First-principles data

vdW-DF-cx gives NOIF4 in I4cm (at 3 GPa) a calculated smallest direct gap of 0.904 eV.
HSE06 hybrid DFT gives rhombohedral Be1 Cd3 Se1 Te3 in No. 160 a calculated smallest direct gap of 1.872 eV.
GW (G0W0@PBEsol) predicts that hexagonal Ga$_{2}$S$_{3}$ in No. 169 (biaxial ε$_{∥}$ = -1%, (0001) plane) has a calculated smallest direct gap of 3.054 eV. In experiments on unstrained Ga2S3 (monoclinic, Cc), the band gap is 3.05 eV (single crystal, 300 K, thermoreflectance).
DFT (PBEsol) gives monoclinic ordered AgBSe$_{0.5}$Te$_{1.5}$ in No. 5 a calculated smallest direct gap of 0.882 eV.
DFT-LDA predicts that rhombohedral Al$_{4}$C$_{3}$ (biaxial ε$_{∥}$ = -1.5%, (11$\bar{2}$0) plane) has a calculated smallest direct gap of 1.940 eV.
GW (G0W0@r²SCAN) predicts that tetragonal Ga1 O4 V1 in No. 141 (constrained to the ScVO$_{4}$ lattice) has a calculated smallest direct gap of 4.141 eV.
DD-RSH-CAM predicts that tetragonal Hf1 O10 Ta2 W1 in No. 99 (shear strain of +1.8% between the [110] and [001] directions) has a calculated smallest direct gap of 4.535 eV.
PBEsol+SOC predicts that trigonal Al4 Ga1 In1 P6 in No. 156 (-3% (0001) biaxial strain, out-of-plane dimension fixed) has a calculated smallest direct gap of 1.641 eV.
HSE06 hybrid DFT predicts that trigonal Al1 As2 B3 P2 in No. 156 (biaxial ε$_{∥}$ = +2%, (0001) plane) (remark: doubtful) has a calculated smallest direct gap of 0.760 eV.
HSE06 hybrid DFT gives rhombohedral Ga1 O3 Y1 in No. 155 a calculated smallest direct gap of 5.086 eV.
DFT-LDA predicts that trigonal Hf1 S1 Se1 in No. 156 (biaxial ε$_{∥}$ = +2%, (0001) plane) has a calculated smallest direct gap of 0.988 eV.
HSE06 hybrid DFT gives orthorhombic O1 Pb1 in No. 44 (biaxial ε$_{∥}$ = +1.6%, (001) plane) a calculated smallest direct gap of 2.414 eV. Experimentally, unstrained O1 Pb1 (P4/nmm) has a smallest direct gap of 2.84 eV (300 K, optical absorption).
PBEsol0 gives tetragonal Cd1 F4 In2 in No. 139 (biaxial ε$_{∥}$ = +2.4%, (001) plane) a calculated smallest direct gap of 2.476 eV.
HSE06 hybrid DFT predicts that trigonal GeSb$_{4}$Te$_{7}$ (+1.5% axial strain along [11$\bar{2}$0] at fixed cross-section) has a calculated smallest direct gap of 0.537 eV.
N12-SX predicts that tetragonal Nb1 O4 Y1 in No. 141 has a calculated smallest direct gap of 5.949 eV. In the lab, Nb1 O4 Y1 (monoclinic fergusonite, C2/c) shows a band gap of 4.56 eV (powder, 300 K, diffuse reflectance).
DD-r²SCANH predicts that rhombohedral Bi1 Br1 Se1 in No. 160 has a calculated smallest direct gap of 2.069 eV. In the lab, Bi1 Br1 Se1 (Pnma) shows a smallest direct gap of 1.54 eV (film, room-temperature photoluminescence peak).
TASK predicts that rhombohedral In1 S1 in No. 166 (-3% (0001) biaxial strain, out-of-plane dimension fixed) has a calculated smallest direct gap of 2.337 eV. In experiments on unstrained In1 S1 (β, orthorhombic), the smallest direct gap is 2.58 eV.
revTPSS predicts that tetragonal zircon BiVO$_{4}$ (uniaxially strained by +3% along [001]) has a calculated smallest direct gap of 2.495 eV.
DFT (PBEsol) predicts that trigonal As1 N1 O1 in No. 145 (constrained to the PNO lattice) has a calculated smallest direct gap of 2.576 eV.
HSE06 hybrid DFT gives trigonal K1 Rh1 Se2 in No. 164 a calculated smallest direct gap of 2.122 eV.
DFT (PBEsol) gives monoclinic ordered Mo$_{0.75}$W$_{0.25}$O$_{3}$ in No. 8 (external pressure of 4 GPa) a calculated smallest direct gap of 1.048 eV.
evGW0@r²SCAN gives cubic Au1 In1 Zr1 in No. 216 (constrained to the TiAuIn lattice) a calculated smallest direct gap of 1.052 eV.
GW (G0W0@PBE) gives orthorhombic B1 Ga3 P4 in No. 25 a calculated smallest direct gap of 1.567 eV.
evGW0@PBEsol predicts that rhombohedral In1 O2 Tl1 in No. 166 has a calculated smallest direct gap of 1.464 eV.
AK13 gives monoclinic Hf1 Lu2 O5 in No. 15 (constrained to the Lu$_{2}$TiO$_{5}$ lattice) a calculated smallest direct gap of 5.526 eV.
r²SCANh gives 2H-Si$_{0.5}$Ge$_{0.5}$ (external pressure of 1 GPa) a calculated smallest direct gap of 1.312 eV.
r²SCANh gives monoclinic B2 Ba1 Mg1 S6 Sr1 in No. 8 a calculated smallest direct gap of 2.714 eV.
RS-DDH predicts that CsRbCa2P2 in P4mm has a calculated smallest direct gap of 2.817 eV.
GLLB-SC gives MgO in Fm-3m (+1.5% uniaxial strain along [111], other dimensions held) a calculated smallest direct gap of 8.171 eV. In experiments on unstrained MgO (rock-salt, Fm-3m), the band gap is 7.8 eV (approximate).
M05 gives rhombohedral ordered Mg$_{0.5}$Zn$_{0.5}$S$_{0.75}$Te$_{0.25}$ in No. 160 a calculated smallest direct gap of 2.198 eV.
N12-SX predicts that monoclinic La4 N2 Se3 in No. 15 has a calculated smallest direct gap of 2.482 eV.
DFT (PBEsol) gives trigonal ordered MgSe$_{0.5}$Te$_{0.5}$ in No. 156 a calculated smallest direct gap of 1.702 eV.